Simulation summary

crystal & space group & system & theory & remark & result & experiment \\
\hline
WMoTe4 & - & 2D sheet, +1.6% biaxial strain in its plane & HSE06@PBE & doubtful: the k-points may have missed a band edge, or a crossing of bands & ionization potential 4.99 eV & - \\
BaSrZr2O6 & P4/mmm & +1.6% uniaxial strain along [100] & GGA-PBEsol & - & calculated band gap 3.16 eV & - \\
Zr3Hg & Pm-3n & - & DFT-LDA & - & density of states within about 0.2 eV of the Fermi level 0.678 states/eV per atom & - \\
rhombohedral Li2VNbO6 & R-3 & - & GGA-PBE & - & elastic Debye temperature 744.8 K & - \\
antifluorite Mg2Pb & - & +1.5% biaxial strain in the (001) plane, other dimensions held & DFT-LDA & - & calculated band gap 0.00 eV & - \\
cubic GaAs & F-43m & on the lattice of GaP & GGA-PBE & doubtful & mean electronic relative permittivity 12.38; long-wavelength refractive index (mean over directions) 3.518 & unstrained GaAs (F-43m): refractive index 3.6 (at 1-2 THz); unstrained GaAs (cubic, F-43m): electronic permittivity 10.9 \\
moschelite (HgI) & I4/mmm & - & PET-OMAD-S+D3(BJ) (machine-learned potential) & without LO-TO splitting & top optical phonon 184 cm⁻¹ & highest zone-centre phonon 194 cm⁻¹ (Raman and infrared spectroscopy) \\
ilmenite-type MnNiO3 & R-3 & +4.5% uniaxial strain along [1-100] & GGA-PBE & not the ground state & largest spin moment on one atom 2.931 μB; energy relative to the unstrained cell 13.45 meV/atom; uniaxial stress, positive in tension 10.07 GPa & unstrained MnNiO3 (R-3): ordered moment 2.2 μB (for Mn, neutron diffraction) \\
orthorhombic PbAl2TiO6 & Imm2 & - & MACE-MPA-0+D3(BJ) (machine-learned potential) & - & lowest optical phonon at the zone centre (negative if imaginary) -194.4 cm⁻¹ & - \\
rhombohedral Al8P3As5 & R3m & -1% biaxial strain in the (0001) plane & PET-OMAD-S (machine-learned potential) & - & energy relative to the unstrained cell 2.162 meV/atom; mean in-plane stress, positive in tension -1.619 GPa & - \\
rhombohedral CoMnO3 & R-3 & +1.5% uniaxial strain along [0001] & PET-OMat-S (machine-learned potential) & - & volume 10.2 Å³ per atom & - \\
tetragonal Co3NiSi8 & I4/mmm & +2% biaxial strain in the (001) plane & DFT-LDA & - & density of states within about 0.4 eV of the Fermi level 0.293 states/eV per atom & - \\
cubic CoNi3Si8 & Pm-3m & +1% biaxial strain in the (001) plane, other dimensions held & GFN1-xTB (tight binding) & - & energy relative to the unstrained cell 2.036 meV/atom; mean in-plane stress, positive in tension 2.095 GPa & - \\
rock-salt GaN & Fm-3m & - & DFT-LDA & without LO-TO splitting & top optical phonon 243 cm⁻¹ & GaN (F-43m): highest zone-centre phonon 552 cm⁻¹ \\
monoclinic CaVAsO6 & Cm & -0.5% biaxial strain in the (001) plane & rev-vdW-DF2 & - & calculated band gap 2.18 eV & - \\
rhombohedral double perovskite Ba2BiTaO6 & - & - & GGA-PBE & - & calculated band gap 2.63 eV & Ba2BiTaO6 (R-3): band gap 3.2 eV (film, 40 nm, optical absorption) \\
monoclinic Mn2P3O10 & P21/m & - & PBE+U & - & net moment 0.60 μB per atom & - \\
trigonal AlVC2 & P3m1 & +2% biaxial strain in the (0001) plane & GGA-PBE & - & density of states within about 0.2 eV of the Fermi level 0.238 states/eV per atom; energy relative to the unstrained cell 11.30 meV/atom; mean in-plane stress, positive in tension 7.686 GPa & - \\
orthorhombic PtAgCuAl & Pmmm & - & GGA-PBE & - & volume 14.8 Å³ per atom & - \\
HfZrN2 & Pmma & -3.6% biaxial strain in the (010) plane & r²SCAN & - & density of states within about 0.2 eV of the Fermi level 0.214 states/eV per atom; energy relative to the unstrained cell 61.83 meV/atom; mean in-plane stress, positive in tension -24.33 GPa & - \\
trigonal GaVC2 & P3m1 & - & PET-MAD-S 1.6 (machine-learned potential) & - & volume 11.9 Å³ per atom & - \\
orthorhombic W3GeSi5 & Fmm2 & -2% uniaxial strain along [001] & WC & - & calculated band gap 0.00 eV & - \\
Ge2SbScSe5 & - & 2D sheet, +2% biaxial strain in its plane & r²SCAN & doubtful & ionization potential 5.15 eV & - \\
Zr2CSn MAX phase & P63/mmc & - & SevenNet-0 (machine-learned potential) & - & bulk modulus 124 GPa & - \\
monoclinic Ta2Nb2AsBi3 & C2 & +2% biaxial strain in the (001) plane & DFT-LDA & - & longest distance from Bi to its first shell of neighbours 2.961 Å; strain normal to the (001) plane -0.861 % & - \\
cubic ZnCdGa4O8 & F-43m & - & HSE & - & calculated band gap 3.73 eV & - \\
orthorhombic Ba2ZrTiO6 & Pmm2 & +1.5% uniaxial strain along [001] & rigid-ion Morse (force field) & doubtful & energy relative to the unstrained cell 2.359 meV/atom; uniaxial stress, positive in tension 3.562 GPa & - \\
HfZr2TiN4 & Fmmm & - & GGA-PBEsol & - & density of states within about 0.4 eV of the Fermi level 0.355 states/eV per atom & - \\
cubic CaTaNbO6 & F-43m & - & MACE-MPA-0+D3(BJ) (machine-learned potential) & - & lowest optical phonon at the zone centre (negative if imaginary) -179.4 cm⁻¹ & - \\
trigonal Y2InN3 & P-3m1 & -1% uniaxial strain along [0001] & PET-OMAD-S (machine-learned potential) & - & energy relative to the unstrained cell 1.185 meV/atom; uniaxial stress, positive in tension -2.711 GPa & - \\
trigonal Sn3Ge13 & P3m1 & - & r²SCAN+SOC & doubtful: it includes the strain energy of another functional's geometry & energy of formation 0.07 eV per atom & - \\
trigonal HfZr2S6 & P-3m1 & - & DFT-LDA & - & volume 17.9 Å³ per atom & - \\